DFT results

Task: estimate the PET-OMat-S (machine-learned potential) result for CdBe2HgS4 (space group I-42m).
Answer: energy of formation -0.64 eV/atom

Q: What does v2-sregTM give for orthorhombic intermetallic WCo5 (space group Cmmm) (+2.4% biaxial strain in the (001) plane)?
A: The net moment is 0.86 μB/atom.

Task: estimate the PET-OMAD-S (machine-learned potential) result for monoclinic intermetallic PdCuZn4 (space group C2/m) (remark: without LO-TO splitting).
Answer: top optical phonon 216 cm-1

Task: estimate the r²SCAN+D3(BJ) result for triclinic PdO2F2 (space group P-1) (+1.6% biaxial strain in the (100) plane).
Answer: lattice constant a 4.613 Å, lattice constant b 5.488 Å, lattice constant c 5.741 Å, density 4.677 g/cm³, mean distance to the nearest neighbour 1.714 Å and shortest distance from O to its first shell of neighbours 1.291 Å

Task: estimate the PET-OMat-S+D3(BJ) (machine-learned potential) result for triclinic C50H60N4S2 (space group P-1).
Answer: volume 9.1 Å³/atom
Measurements on it find a volume of 9.71 Å³/atom (293 K, diffraction).

Q: What does GGA-PBEsol give for orthorhombic lead zirconium oxide (PbZrO3) (space group Amm2) (+1.5% uniaxial strain along [001])?
A: The mean electron mass is 0.35 m_e.

Task: estimate the rVV10 result for C6H6S6 (space group P21/c) (+2.4% uniaxial strain along [010], other dimensions held).
Answer: mean electron mass 1.59 m_e

Task: estimate the HSE result for double perovskite Sr2AlTaO6 (space group Fm-3m).
Answer: volume 11.8 Å³/atom

Q: What does GGA-PBEsol give for BaAl2GeO6 (space group R-3) (remark: doubtful: two programs disagree under PBEsol)?
A: The hole mass (harmonic mean over directions) is 1.879 m_e.

Q: What does DFT-LDA give for PbHgSSe (space group P2/m) (remark: doubtful: it includes the strain energy of another functional's geometry)?
A: The energy of formation is -0.31 eV/atom.

Q: What does GGA-PBEsol give for Rh2Co3 (space group I4/mmm) (at 6 GPa)?
A: The volume is 11.5 Å³/atom.

Q: What does HSE give for Y5SbBi4 (space group I4/m)?
A: The computed band gap is 0.00 eV.

Q: What does TM give for hexagonal vanadium chromium phosphide (VCrP) (space group P-62m) (remark: doubtful: it includes the strain energy of another functional's geometry)?
A: The energy of formation is -0.75 eV/atom.

Task: estimate the GGA-PBEsol result for tetragonal uranium iron phosphide (UFe2P2) (space group P4/nmm) (+1% biaxial strain in the (001) plane).
Answer: volume 13.3 Å³/atom

Q: What does r²SCAN give for tetragonal lithium zirconium sulfide (Li4ZrS4) (space group I-42m)?
A: The elastic Debye temperature is 311.5 K.

Task: estimate the MACE-MPA-0 (machine-learned potential) result for tetragonal intermetallic RhIn3 (space group P42/mnm).
Answer: energy of formation -0.30 eV/atom

Task: estimate the GGA-PBEsol result for CuAu-ordered Ga2PAs (space group P-4m2).
Answer: lattice constant a 3.923 Å, lattice constant c 5.545 Å, density 4.775 g/cm³, mean distance to the nearest neighbour 2.388 Å, shortest distance from As to its first shell of neighbours 2.431 Å and longest distance from As to its first shell of neighbours 2.431 Å

Task: estimate the PET-OMat-S (machine-learned potential) result for orthorhombic intermetallic VCo5Ga6 (space group Immm).
Answer: shear modulus (Hill average) 52.37 GPa, Young's modulus (Hill average) 141.5 GPa, Poisson's ratio (Hill average) 0.351, longitudinal speed of sound in a polycrystal 5.180 km/s, transverse speed of sound in a polycrystal 2.482 km/s and elastic Debye temperature 358.7 K

Q: What does r²SCAN give for orthorhombic intermetallic Ta3Pd (space group Cmmm) (at 8 GPa)?
A: The lattice constant a is 3.417 Å, the lattice constant b is 4.386 Å, the lattice constant c is 8.798 Å, the density is 16.35 g/cm³ and the mean distance to the nearest neighbour is 2.734 Å.

Task: estimate the PET-MAD-S 1.6 (machine-learned potential) result for cubic intermetallic CsBaHgBi (space group F-43m).
Answer: energy of formation -0.69 eV/atom

Q: What does DFT-LDA give for rhombohedral gallium scandium oxide (GaScO3) (space group R3m)?
A: The volume is 11.2 Å³/atom.

Task: estimate the GGA-PBEsol result for rhombohedral Li5HF4 (space group R-3m).
Answer: volume 8.0 Å³/atom

Task: estimate the PET-MAD-S 1.6 (machine-learned potential) result for monoclinic cesium gold iodide (Cs3Au2I) (space group C2/m) (C2/m order).
Answer: transverse speed of sound in a polycrystal 1.002 km/s and elastic Debye temperature 89.73 K

Q: What does PET-OMAD-S (machine-learned potential) give for tetragonal titanium niobium lead arsenide (TiNbPb2As2) (space group P4mm)?
A: The lowest optical phonon at the zone centre (negative if imaginary) is -33.15 cm⁻¹.